{"formula": "HgCd3S2Se2", "sg": "R3m", "xc": "DFT-PBEsol", "V/N [Å³ per atom]": 27}
{"formula": "kotulskite (palladium monotelluride)", "case": "(0001) in-plane biaxial strain of +1%", "xc": "DFT (LDA)", "V/N [Å³ per atom]": 21, "measured": "unstrained PdTe (P63/mmc): volume = 21.17 Å³/atom (diffraction)"}
{"formula": "iron monosulfide (FeS)", "sg": "P4/nmm, tetragonal", "xc": "DFT (LDA)", "V/N [Å³ per atom]": 15, "measured": "volume = 17.03 Å³/atom (298 K, diffraction)"}
{"formula": "magnesium cadmium zinc telluride MgCdZn₄Te₆", "sg": "P3m1, trigonal", "xc": "DFT-r2SCAN", "V/N [Å³ per atom]": 31}